Simulation summary

Crystal; Space group; Case; Method; Computed bandgap energy [eV]; experimental value
B11 TiAg; P4/nmm; -; DFT-LDA; 0.00; -
Mn2PdGe; P4/mmm; -; HSE06 hybrid DFT; 0.00; -
CdZn3SeTe3; R3m; -; HISS; 2.15; -
PoAlGaO4; I-4m2; -; HSE06 hybrid DFT; 2.14; -
Mg2SnSiN4; I-42m; at 4 GPa; AM05; 1.51; -
YGaAl2N4; Pmm2; -; HSE06 hybrid DFT; 3.03; -
Co3IrNi; Cm; -; HSE06 hybrid DFT; 0.00; -
CdZn3S2Se2; R3m; lattice parameters set to MgZn3S2Se2 values; DD-r2SCANH; 2.39; -
PtZn2In; I-4m2; on the lattice of PtAu2In; mBEEF; 0.00; -
NbW5; P-3m1; -; HSE06 hybrid DFT; 0.00; -
Co5Pd; P-3m1; at 15 GPa; MVS; 0.00; -
In4BSb5; Imm2; -; PBEsol+D3; 0.00; -
Hf2CSe; R-3m; -; r2SCAN meta-GGA; 0.00; -
CuScSe2; Pmm2; at 0.5 GPa; r2SCAN+D3(BJ); 1.52; -
In2PbCl6; R3; -; TASK; 3.77; -
M'-lutetium orthotantalate; P2/c; biaxially strained by -1.2% in the (100) plane; r2SCAN meta-GGA; 4.58; -
ZrSn3S7Se; R3m; -; HSE12; 1.71; -
Cu2HgSnTe4; I-42m; -; PBE0; 1.01; -
MgSnAsP; I212121; on the lattice of MgGeAsP; DFT (PBEsol); 0.94; -
wolframite-type zinc molybdenum oxide; -; -; HSE06 hybrid DFT; 3.55; band gap 3.22 eV (wolframite)
KNaN2Cl; C2/m; -; HSE12s; 0.00; -
hexagonal iron monogermanide; P6/mmm; (10-10) biaxial strain, ε∥ = +3%, ε⊥ = 0; PBEsol+DMFT; 0.00; unstrained FeGe (hexagonal kagome (CoSn type), P6/mmm): band gap 0 eV (metallic, no gap)
Ta4Mo; P-1; -; LAK; 0.00; -
rock-salt cadmium(II) sulfide; -; biaxially strained by -1% in the (001) plane; HSE06 hybrid DFT; 0.89; unstrained CdS (P63mc): band gap 2.5 eV (298 K)
CoMoCu; P4/nmm; on the lattice of TiMoCu; TM; 0.00; -
zinc-blende beryllium monoxide; -; -; HSE06 hybrid DFT; 8.68; BeO (P63mc): band gap 10.6 eV
Zn2SnSiAs3P; P1; -; HSE06 hybrid DFT; 1.61; -
Mg2CdHgZn2Te6; P2; biaxially strained by -2.4% in the (001) plane; HSE06 hybrid DFT; 1.14; -
AlBP2; P3m1; at 2.5 GPa; HSE06 hybrid DFT; 1.17; -
Zr2Mo; Fmmm; -; DFT (PBEsol); 0.00; -
hexagonal delafossite ScCuO2; -; at 7.5 GPa; HSEsol; 3.60; ScCuO2 (phase not stated) at ambient pressure: optical gap 3.3 eV
LaAuGa6; P4/mmm; biaxially strained by -1% in the (100) plane; r2SCAN meta-GGA; 0.00; -